Simulation summary

WC-type NbN (P-6m2), +1% uniaxial strain along [0001]
functional: DFT (PBEsol)
lattice constant a: 2.924 Å
lattice constant c: 2.879 Å
density: 8.325 g/cm³
mean distance to the nearest neighbour: 2.219 Å
shortest distance from N to its first shell of neighbours: 2.219 Å
longest distance from N to its first shell of neighbours: 2.219 Å
expt.: unstrained NbN (WC type, P-6m2): a = 2.95, c = 2.772 Å (N-deficient, NbN0.80-NbN0.90); unstrained NbN (cubic, Fm-3m): density = 8360 kg/m³

Mn<sub>4</sub>ZnO<sub>8</sub> (C2/m), ε<sub>biax</sub> = +0.8% in the (001) plane
functional: DFT (PBE)
lattice constant a: 10.08 Å
lattice constant b: 5.902 Å
lattice constant c: 6.033 Å
density: 4.602 g/cm³
mean distance to the nearest neighbour: 1.949 Å
shortest distance from O to its first shell of neighbours: 1.915 Å

Nb3W2Mo (P3m1), -1.6% uniaxial strain along [11-20]
functional: DFT (PBE)
lattice constant a: 4.568 Å
lattice constant c: 5.646 Å
density: 12.21 g/cm³
mean distance to the nearest neighbour: 2.767 Å
shortest distance from W to its first shell of neighbours: 2.761 Å
longest distance from W to its first shell of neighbours: 2.845 Å

LiCu<sub>3</sub> (I4/mmm), ε<sub>biax</sub> = -1% in the (110) plane
functional: DFT (PBE)
lattice constant a: 3.646 Å
lattice constant c: 7.273 Å
density: 6.788 g/cm³
mean distance to the nearest neighbour: 2.555 Å
shortest distance from Cu to its first shell of neighbours: 2.555 Å
longest distance from Cu to its first shell of neighbours: 2.602 Å

ZrMoN<sub>2</sub> (P-6m2), -0.5% axial strain in the [1-100] direction
functional: DFT (PBE)
lattice constant a: 2.994 Å
lattice constant c: 5.662 Å
density: 8.105 g/cm³
mean distance to the nearest neighbour: 2.194 Å
shortest distance from N to its first shell of neighbours: 2.153 Å
longest distance from N to its first shell of neighbours: 2.571 Å

RuNiSi4 (R-3m), at 2 GPa
functional: DFT (PBEsol)
lattice constant a: 3.847 Å
lattice constant c: 19.38 Å
density: 5.456 g/cm³
mean distance to the nearest neighbour: 2.345 Å

Ga<sub>2</sub>TeSe (P3m1)
functional: r2SCAN+D3(BJ)
lattice constant a: 3.920 Å
lattice constant c: 32.92 Å
density: 5.246 g/cm³
mean distance to the nearest neighbour: 2.495 Å
shortest distance from Se to its first shell of neighbours: 2.506 Å
longest distance from Se to its first shell of neighbours: 2.510 Å

Ga3Al2PAs4 (R3m), -2% uniaxial strain along [0001]
functional: DFT (PBE)
lattice constant a: 4.042 Å
lattice constant c: 48.31 Å
density: 4.327 g/cm³
mean distance to the nearest neighbour: 2.436 Å
shortest distance from P to its first shell of neighbours: 2.362 Å
longest distance from P to its first shell of neighbours: 2.439 Å

MgZn<sub>2</sub>O<sub>3</sub> (Cm), -1% axial strain in the [010] direction
functional: DFT (PBE)
lattice constant a: 11.98 Å
lattice constant b: 3.264 Å
lattice constant c: 7.773 Å
density: 4.575 g/cm³
mean distance to the nearest neighbour: 1.992 Å
shortest distance from Zn to its first shell of neighbours: 1.996 Å

Pb<sub>2</sub>HfTiO<sub>6</sub> (R3m), ε<sub>biax</sub> = +1% in the (11-20) plane
functional: DFT (PBEsol)
lattice constant a: 5.712 Å
lattice constant c: 14.21 Å
density: 9.222 g/cm³
mean distance to the nearest neighbour: 2.057 Å
shortest distance from Hf to its first shell of neighbours: 2.002 Å
longest distance from Hf to its first shell of neighbours: 2.181 Å

Hf2Zr3Ti3N8 (P2/m), -3% biaxial strain in the (001) plane
functional: DFT (PBEsol)
lattice constant a: 6.053 Å
lattice constant b: 3.035 Å
lattice constant c: 8.964 Å
density: 8.936 g/cm³
mean distance to the nearest neighbour: 2.120 Å
shortest distance from N to its first shell of neighbours: 2.075 Å

Nb<sub>3</sub>NiZn (I4mm)
functional: DFT (PBE)
lattice constant a: 3.292 Å
lattice constant c: 14.74 Å
density: 8.373 g/cm³
mean distance to the nearest neighbour: 2.720 Å
shortest distance from Ni to its first shell of neighbours: 2.657 Å
longest distance from Ni to its first shell of neighbours: 3.292 Å

thortveitite-type magnesium pyroarsenate
functional: DFT (PBE)
lattice constant a: 6.614 Å
lattice constant b: 8.675 Å
lattice constant c: 4.842 Å
density: 3.813 g/cm³
mean distance to the nearest neighbour: 1.777 Å
β of the conventional cell: 103.3 °
expt.: a = 6.567, b = 8.524, c = 4.739 Å (X-ray diffraction, on the paper's own axes), density = 4.004 g/cm³ (thortveitite type, X-ray density)

Mg<sub>2</sub>Cd<sub>4</sub>Se<sub>3</sub>Te<sub>3</sub> (P3m1), -2.4% axial strain in the [11-20] direction
functional: DFT (PBEsol)
lattice constant a: 4.429 Å
lattice constant c: 21.73 Å
density: 5.122 g/cm³
mean distance to the nearest neighbour: 2.652 Å
shortest distance from Te to its first shell of neighbours: 2.738 Å
longest distance from Te to its first shell of neighbours: 2.804 Å

WSSe (P-6m2)
functional: PBE+D3(BJ)
lattice constant a: 3.212 Å
lattice constant c: 12.45 Å
density: 8.801 g/cm³
mean distance to the nearest neighbour: 2.472 Å

In<sub>4</sub>Ga<sub>2</sub>P<sub>3</sub>As<sub>3</sub> (Cm)
functional: DFT (PBEsol)
lattice constant a: 18.04 Å
lattice constant b: 4.127 Å
lattice constant c: 8.225 Å
density: 5.104 g/cm³
mean distance to the nearest neighbour: 2.493 Å
β of the conventional cell: 103.2 °

In2GaAl4P7 (Imm2)
functional: DFT (PBE)
lattice constant a: 3.977 Å
lattice constant b: 27.86 Å
lattice constant c: 5.635 Å
density: 3.320 g/cm³
mean distance to the nearest neighbour: 2.407 Å
shortest distance from In to its first shell of neighbours: 2.536 Å

HfSnSi2O8 (I-4m2), -1.5% uniaxial strain along [001]
functional: DFT (PBEsol)
lattice constant a: 6.595 Å
lattice constant c: 5.934 Å
density: 6.194 g/cm³
mean distance to the nearest neighbour: 1.718 Å
shortest distance from Sn to its first shell of neighbours: 2.116 Å
longest distance from Sn to its first shell of neighbours: 2.243 Å

GeSi2O6 (C2), +1% biaxial strain in the (010) plane
functional: DFT (PBE)
lattice constant a: 8.891 Å
lattice constant b: 4.984 Å
lattice constant c: 5.641 Å
density: 2.986 g/cm³
mean distance to the nearest neighbour: 1.656 Å
shortest distance from O to its first shell of neighbours: 1.638 Å

CaCo<sub>2</sub>SnO<sub>6</sub> (R32), at 3 gigapascals
functional: DFT (PBEsol)
lattice constant a: 5.245 Å
lattice constant c: 12.15 Å
density: 6.412 g/cm³
mean distance to the nearest neighbour: 1.932 Å
shortest distance from Sn to its first shell of neighbours: 2.065 Å
longest distance from Sn to its first shell of neighbours: 2.065 Å

AgCu<sub>7</sub>O<sub>4</sub> (R-3m), -3% axial strain in the [1-100] direction
functional: DFT (PBE)
lattice constant a: 6.021 Å
lattice constant c: 15.78 Å
density: 6.080 g/cm³
mean distance to the nearest neighbour: 1.888 Å
shortest distance from O to its first shell of neighbours: 1.833 Å
longest distance from O to its first shell of neighbours: 1.913 Å

Li2P3 (C2/m)
functional: DFT (PBE)
lattice constant a: 5.964 Å
lattice constant b: 15.33 Å
lattice constant c: 4.531 Å
density: 1.861 g/cm³
mean distance to the nearest neighbour: 2.296 Å
β of the conventional cell: 113.1 °

BST50 (Cm)
functional: DFT (PBEsol)
lattice constant a: 5.581 Å
lattice constant b: 5.573 Å
lattice constant c: 7.877 Å
density: 5.649 g/cm³
mean distance to the nearest neighbour: 2.060 Å
β of the conventional cell: 90.11 °

tetragonal zirconium oxide, at 7.5 gigapascals
functional: DFT (PBEsol)
lattice constant a: 3.542 Å
lattice constant c: 5.079 Å
density: 6.423 g/cm³
mean distance to the nearest neighbour: 2.066 Å
shortest distance from Zr to its first shell of neighbours: 2.066 Å
longest distance from Zr to its first shell of neighbours: 2.066 Å
expt.: ZrO2 (tetragonal, P42/nmc) at ambient pressure: a = 5.11 Å (face-centred fluorite-type cell), density = 6.1 g/cm³ (high-temperature form)